| crystal | symmetry | system | method | result | lab value |
|---|---|---|---|---|---|
| Hf$_2$O$_8$SiSn | Cmm2 | under biaxial strain of +0.75% in the (010) plane | mBJ | directional harmonic mean hole mass ⟨1/m$_h$*⟩⁻¹ 2.381 m_e | - |
| CN$_4$SiTa$_4$W$_4$ | C222 | - | DFT-PBEsol | volume per atom 12.3 Å^3/atom | - |
| AlGa$_2$In$_2$Sb$_5$ | Imm2 | (001) biaxial strain, ε$_∥$ = +3%, ε$_⊥$ = 0 | DFT-PBE | mean nearest-neighbour distance 2.783 Å; shortest Al–neighbor distance in the first coordination shell 2.759 Å; longest Al–neighbour distance in the first coordination sphere 2.766 Å | - |
| delafossite AgInO$_2$ | - | under biaxial strain of +0.5% in the (0001) plane | DFT-PBEsol | ε$_⊥$ (normal to the (0001) plane) -0.286 % | - |
| AsNbO4 | P-4m2 | on the lattice of SbNbO4 | DFT-PBEsol | calculated band gap 0.00 eV | - |
| AgInSTe | I212121 | - | PET-OMat-S (machine-learned potential) | heat of formation -0.35 eV/atom | - |
| FeMg$_2$NbO$_6$ | P2$_1$/m | - | DFT-r2SCAN | net magnetization 0.00 μ_B/atom | - |
| Fe$_2$NiPt | Pmm2 | under biaxial strain of -1% in the (010) plane | DFT-PBEsol | longest Fe–neighbour distance in the first coordination sphere 2.642 Å; ε$_⊥$ (normal to the (010) plane) 0.700 % | - |
| GeSb2S4 | R-3m | +1% biaxial strain in the (0001) plane | optB86b-vdW | calculated band gap 0.00 eV | - |
| orthorhombic GeMgN$_2$ | - | (001) biaxial strain, ε$_∥$ = +3%, ε$_⊥$ = 0 | DFT-PBEsol | mean nearest-neighbour distance 1.947 Å; shortest N–neighbor distance in the first coordination shell 1.877 Å; longest N–neighbour distance in the first coordination sphere 2.172 Å | - |
| InSb | P4/mmm | input structure: Cmmm, No. 65 | DFT-r2SCAN | heat of formation 0.15 eV/atom | InSb (ZnS type, F-43m): formation enthalpy -30.7 kJ/mol (298 K) |
| anatase HfO$_2$ | I4$_1$/amd | - | PBEsol0 | calculated minimum vertical band gap 7.155 eV | HfO2 (monoclinic, P21/c): smallest direct gap 5.61 eV (powder, 300 K, diffuse reflectance) |
| O$_2$Ti | Fd$\bar{3}$m | under biaxial strain of +1.5% in the (001) plane | DFT-PBE | volume per atom 24.9 Å^3/atom | unstrained O2Ti (P42/mnm): volume 10.41 Å³/atom (diffraction) |
| Ba$_2$LaO$_6$Sb | C2/m | - | DFT-PBEsol | lattice parameter a 10.52 Å; b lattice parameter 6.072 Å; c 6.137 Å; density 6.548 g cm⁻³; mean nearest-neighbour distance 2.189 Å; lattice parameter β (conventional cell) 125.2 deg | - |
| CdCl$_2$ | R$\bar{3}$m | shear strain of +4.5% between the [1$\bar{1}$00] and [0001] directions | MACE-MPA-0+D3(BJ) (machine-learned potential) | minimum optical phonon frequency ω$_{min}$ at the Γ point (imaginary modes negative) 118.0 1/cm | - |
| NaLaAsI | P4/mmm | - | DFT (LDA) | single-crystal elastic constant C44 13.07 GPa; isotropic Poisson ratio (VRH) 0.272; longitudinal sound speed in the polycrystalline material 3.939 km s⁻¹; polycrystalline transverse sound velocity 2.205 km s⁻¹; Debye temperature from elastic constants 237.0 K | - |